Computed values

At the PBEsol level, the (111) surface of L12 ZrIr3 (Pm-3m) (11.5 Å film) (remark: doubtful: it includes the strain energy of another functional's geometry) shows a surface energy of 2.81 J/m².
At the r²SCAN+SOC level, a CoWP(001) slab (Pnma, No. 62) (13.5 Å film) shows a density of states within about 0.2 eV of the Fermi level of 0.624 states/eV per atom.
At the r²SCAN level, an Al-for-Si substitution (Al_Si) in HfSiC2 (P6_3mc, No. 186) (under +0.8% of biaxial strain in the (0001) plane (on the ordered crystal's own axes), 1 in 8) shows a calculated widest gap near the Fermi level of 1.360 eV and a calculated gap between filled and empty levels of 0.000 eV.
At the PBEsol level, the (11-20) surface of NiFe (P-6m2) (8.6 Å film) shows a density of states within about 0.2 eV of the Fermi level of 0.947 states/eV per atom and a largest spin moment on one atom of 2.935 μB.
According to r²SCAN, a neutral Ta vacancy in TaN (P63/mmc) (36-atom cell, N-rich) has a formation energy of -1.08 eV.
According to r²SCAN+D3(BJ)-ATM, the (010) surface of NaLiGa8 (C2/m) (6.3 Å film) has a work function of 4.02 eV.
At the PBE+D3(BJ) level, an isolated sheet of GeSiP2 (Cm, No. 8) (1 layer) shows a mean distance to the nearest neighbour of 2.303 Å, a height between the outermost atoms of 4.860 Å, a lattice constant a of 3.566 Å and a lattice constant b of 20.76 Å.
According to PET-OMat-S (machine-learned potential), WMoTe4 (Pmma) (remark: doubtful: it includes the strain energy of another functional's geometry) has a formation energy of -0.17 eV per atom.
At the PBEsol level, SrSbBi (P4/nmm) shows a volume of 34.7 Å³ per atom.
According to MACE-MPA-0 (machine-learned potential), Au2Cu2In3Sn (P3m1) has a bulk modulus of 67 GPa.
According to SevenNet-0+D3(BJ) (machine-learned potential), bismuth telluride chloride (BiTeCl) (P6_3mc, No. 186) has a volume of 32.5 Å³ per atom.
At the PET-OMat-S (machine-learned potential) level, ZrTiCoSi2 (I-4m2, No. 119) shows a formation energy of -0.66 eV per atom.
At the optB88-vdW level, a neutral Ta interstitial (Ta_i) in TaNb3Se8 (P3m1, No. 156) (36-atom cell, from the pure elements) (remark: doubtful: it includes the strain energy of another functional's geometry) shows a formation energy of -0.26 eV.
According to r²SCAN+rVV10, C4Si (R-3m, No. 166) has a calculated widest gap near the Fermi level of 1.267 eV and a calculated gap between filled and empty levels of 1.267 eV.
According to PBEsol, TiNi3-type ThPd3 (P63/mmc) has a volume of 18.0 Å³ per atom.
According to PBEsol, an As-for-S substitution (As_S) (site 1 of 4) in Pb5Sn2S4Se3 (C2, No. 5) (1 in 8) has a substitution energy of 1.22 eV.
According to PBEsol, Mg3Ru2 (P4132) has a lattice constant a of 6.883 Å, a density of 5.604 g/cm³, a mean distance to the nearest neighbour of 2.688 Å and a shortest distance between two atoms of 2.530 Å. Measurements on it find a = 6.929 Å (diffraction).
At the MACE-MPA-0 (machine-learned potential) level, a HfTiN(010) slab (Cmmm, No. 65) (14.9 Å film) shows a surface energy of 2.33 J/m².
According to HSE06@PBE, the (001) surface of rutile HfO2 (P42/mnm) (4.8 Å film) has a calculated band gap of 4.09 eV. As measured, bulk HfO2 (P21/c) has a band gap of 5.9 eV.
According to PBE, the (101) surface of KFe2As2 (I4/mmm) (3.6 Å film) has a magnetic moment of 0.86 μB per atom.
According to PET-OMAD-S (machine-learned potential), a Hf3Zr3SiC2N3(010) slab (Cm, No. 8) (15.0 Å film) has a surface energy of 3.21 J/m².
According to PW91, the (010) surface of ZrTiSi2 (Pmc21) (10.3 Å film) has a density of states within about 0.2 eV of the Fermi level of 0.717 states/eV per atom.
According to PBE+D3(BJ), a Bi-for-Se substitution (Bi_Se) (site 2 of 7) in W4Se7Te (P3m1, No. 156) (1 in 21) has a lattice constant a of 3.304 Å, a lattice constant c of 26.17 Å, a mean distance from the doped site to its 3 nearest neighbours of 2.875 Å and a change in volume per atom of 1.148 %.
At the PET-OMAD-S (machine-learned potential) level, Zn2AsBr (R3m, No. 160) shows a formation energy of -0.34 eV per atom.
At the PBEsol level, a Ga2AlP3(100) slab (I-4m2, No. 119) (3.9 Å film) shows an ionization energy of 5.73 eV.
According to rVV10, a sheet of SnGeS2 (Pmc21) (5 layers) (remark: doubtful) has an electron affinity of 3.36 eV.
According to PBE, a neutral missing As atom (V_As) in indium(III) arsenide (InAs) (Imm2, No. 44) (under +2.25% of biaxial strain in the (110) plane, 32-atom cell) (remark: doubtful: the moment doesn't fit the electron count, so bands are partly filled on this k-mesh) has a net spin moment of the cell of 0.516 μB and a largest spin moment on one atom of 0.039 μB.
According to PBE+D3(BJ), a sheet of Bi2Sb4Se3Te6 (C2/m) (2 layers) has an electron affinity of 4.42 eV.
At the PBEsol level, a Bi-for-Te substitution (Bi_Te) in Zn2STe (R3m, No. 160) (1 in 7) shows a calculated widest gap near the Fermi level of 0.229 eV and a calculated gap between filled and empty levels of 0.000 eV. In experiments on undoped ZnS0.5Te0.5 (alloy), the band gap is 2.36 eV.
According to rev-vdW-DF2, SnGePI (Pmn21) has a volume of 27.7 Å³ per atom.
At the PW91 level, a (111)-oriented surface of palladium (Pd) (8.9 Å film) shows a work function of 5.32 eV. Experimentally, it has a work function of 5.55 eV ((111) face).
According to PBE+D3(BJ), an isolated sheet of WAsBr (Pm, No. 6) (2 layers) has a density of states within about 0.2 eV of the Fermi level of 0.442 states/eV per atom.